DFT results

[DFT (LDA)] CsNaC2 in Pbcm, neutral H interstitial, 32-atom cell: computed widest gap near the Fermi level = 2.882 eV, computed gap between filled and empty levels = 0.000 eV
[DFT (r2SCAN)] La₂BiSbTe₂ in P4̄m2, neutral tellurium self-interstitial, 24-site supercell: largest shift of a host atom = 1.012 Å
[DFT-PBEsol] GaAl₅As₃Sb₃ in Pm, neutral aluminum on the antimony site (site 2 of 3), 48-atom cell, μi = μi(pure element): formation energy = 2.45 eV
[DFT-PBEsol] monoclinic Pt₃Si: density of states within about 0.4 eV of the Fermi level = 0.328 states/eV per atom
[PET-OMAD-S (machine-learned potential)] In3Al2P3As2 in Imm2, neutral Al vacancy (next to 2 As and 2 P), 30-atom cell, from the pure elements: formation energy = 4.11 eV
[DFT-PBEsol] Cs2TaBr4I2 in I4/mmm: bulk modulus = 12 GPa
[PET-OMat-S (machine-learned potential)] Mn₃FeZn₂Al₂ in Fmmm: formation energy = -0.14 eV per atom
[HSE03] Mg₂FeGa₃ in P6₃/mmc, (101̄0) surface, slab thickness = 13.5 Å (remark: doubtful): spin polarisation near the Fermi level = -5.79 %
[hybrid DFT (HSE06)] Mg₂Cd₄Se₂S₃Te in Cm: mean distance from Se to its 4 nearest neighbours = 2.645 Å, mean distance from S to its 4 nearest neighbours = 2.540 Å
[rVV10] Bi₂Sb₄SeTe₈ in P3m1, neutral antimony on the tellurium site (site 3 of 8), 45-atom cell, μi = μi(pure element): formation energy = 0.95 eV
[optB88-vdW] Sr₃Sn₄Sb in I4/mcm, neutral strontium-site vacancy (11-fold site), 32-site supercell: density of states within about 0.4 eV of the Fermi level = 0.413 states/eV per atom
[hybrid DFT (HSE06)] Li₄NpO₅ in I4/m, neutral oxygen-site vacancy (next to 5 Li and 1 Np), 30-site supercell: computed gap between filled and empty levels = 0.330 eV, net spin moment of the cell = 5 μB, largest spin moment on one atom = 1.659 μB
[r2SCAN+D4+SOC] In₃GaTe₂Se₂ in Pm, freestanding sheet, 2 layers thick (remark: doubtful): electron affinity = 4.42 eV
[DFT-PBEsol] AgTl₂CrCl₆ in C2/m, (010) surface, slab thickness = 13.8 Å: ionization energy = 6.17 eV
[r2SCAN-L] AgAl in C2/m, (100) surface, slab thickness = 12.2 Å: density of states within about 0.2 eV of the Fermi level = 0.382 states/eV per atom
[DFT-PBEsol] Zr4AlAs in P4/mcc (remark: without LO-TO splitting): highest zone-center phonon = 357 cm⁻¹
[GW (G₀W₀@r2SCAN)] Ca₃C₃Cl₂ in Cmcm: computed widest gap near the Fermi level = 2.659 eV, computed gap between filled and empty levels = 2.659 eV
[hybrid DFT (HSE06)] AgInS2 in Pmn21, (100) surface, 8.2 Å film: computed smallest direct gap = 2.187 eV; vs measured: bulk AgInS2 (I-42d): band gap 1.87 eV (300 K)
[DFT (r2SCAN)] InAl3P2As2 in P3m1, neutral Al-on-In antisite, 72-atom cell: mean outward shift of the defect site's first shell of neighbours = -0.139 Å, largest shift of a host atom = 0.160 Å
[hybrid DFT (HSE06)] CaFeIrP₂ in I4̄m2, neutral iridium-site vacancy, 25-site supercell: density of states within about 0.4 eV of the Fermi level = 0.275 states/eV per atom
[DD-PBE0] stannite-type AZTS: computed widest gap near the Fermi level = 1.280 eV, computed gap between filled and empty levels = 1.280 eV
[HISS] Ni₅Al₂Ge in C2/m, zinc substituting for aluminum, substituted fraction x = 1/8: density of states within about 0.4 eV of the Fermi level = 0.318 states/eV per atom
[r2SCAN+D3(BJ)] copper aluminum selenide in P4₂/m, (101) surface, slab thickness = 4.2 Å: computed smallest direct gap = 1.953 eV; vs measured: bulk CuAlSe2 (chalcopyrite, I-42d): band gap 2.65 eV (110 K, direct)
[hybrid DFT (HSE06)] CrPd14Ag in P4/mmm, neutral Pd vacancy (site 1 of 5), 32-atom cell: density of states within about 0.4 eV of the Fermi level = 0.588 states/eV per atom, spin polarisation near the Fermi level = -60.83 %, largest spin moment on one atom = 3.621 μB
[hybrid DFT (HSE06)] Pd₂Au₅Ag₂ in C2/m, (100) surface, slab thickness = 8.5 Å: density of states within about 0.2 eV of the Fermi level = 0.199 states/eV per atom
[OFR2] Ba₃Sr₂Pd in Immm: density of states within about 0.2 eV of the Fermi level = 1.028 states/eV per atom
[GAM] InAl₃As₃Sb in P3m1, (112̄0) surface, slab thickness = 10.4 Å (remark: doubtful: it includes the strain energy of another functional's geometry): surface energy = 0.39 J/m²
[hybrid DFT (HSE06)] Sn4PtSe10 in P-3m1, neutral Sn vacancy (site 2 of 2), 45-atom cell (remark: doubtful: the cell's symmetry or starting geometry may have kept it from a lower structure): computed gap between filled and empty levels = 0.031 eV
[PET-OMat-S (machine-learned potential)] LaFe₂C₂ in Fddd (remark: without LO-TO splitting): highest zone-center phonon = 707 cm⁻¹
[rVV10] ordered WS₁.₅Te₀.₅ in Cm, freestanding sheet, 1L: formation energy = -0.55 eV per atom
[DFT (r2SCAN)] Cu2Zn3 in Fdd2, (100) surface, 6.5 Å film (remark: doubtful: the cells may differ in a second way, such as a distortion that only some of them made, so their differences needn't come from the stated change): density of states within about 0.2 eV of the Fermi level = 0.326 states/eV per atom
[DFT (r2SCAN)] GaSn2Bi in I-42d: formation energy = 0.04 eV per atom